Computed values

In₆GaP₂Sb₅ [R3m], 3 GPa
functional: r2SCAN
volume: 30.0 Å³ per atom

Li₂TeBr₆ [R3̄]
functional: MACE-MPA-0+D3(BJ) (machine-learned potential)
volume: 27.4 Å³ per atom

Pb3SnSeTe2S [Fmm2]
functional: HSE06
volume: 31.1 Å³ per atom

Ba₂Sr₂Sb₂O [I4/mmm]
functional: r2SCAN
volume: 33.3 Å³ per atom

Rb₂ZrI₃Br₃ [R3̄m], 3 GPa
functional: PBEsol
volume: 32.6 Å³ per atom

krypton (Kr) [Fm3̄m]
functional: PBEsol+D3
volume: 43.2 Å³ per atom

Cu₂SbSn [Cmmm]
functional: PBEsol
volume: 18.3 Å³ per atom

Ni₃In₂ [P3̄m1]
functional: r2SCAN
volume: 15.5 Å³ per atom

H₄SnNBr₃ [R3]
functional: PBEsol
volume: 20.9 Å³ per atom

Tl₂Al₂Se₃Te [Pm]
functional: SevenNet-l3i5+D3(BJ) (machine-learned potential)
volume: 28.8 Å³ per atom

Al3Te2Se2 [C2/m]
functional: r2SCAN
volume: 23.7 Å³ per atom

AlB2-type chromium diboride
functional: TPSS
remark: doubtful
volume: 7.6 Å³ per atom
experiment: volume = 7.82 Å³/atom (diffraction)

Cd₄SnSiO₈ [P2/m], 4.5 GPa
functional: LAK
volume: 11.9 Å³ per atom

YIn₅AlN₇ [R3m]
functional: r2SCAN
volume: 12.3 Å³ per atom

Co₇Ag [P6̄m2], +2.4% [112̄0] uniaxial strain
functional: MACE-MPA-0 (machine-learned potential)
volume: 11.9 Å³ per atom

In₅AsSb₄ [Cmmm]
functional: PET-OMAD-S (machine-learned potential)
volume: 26.2 Å³ per atom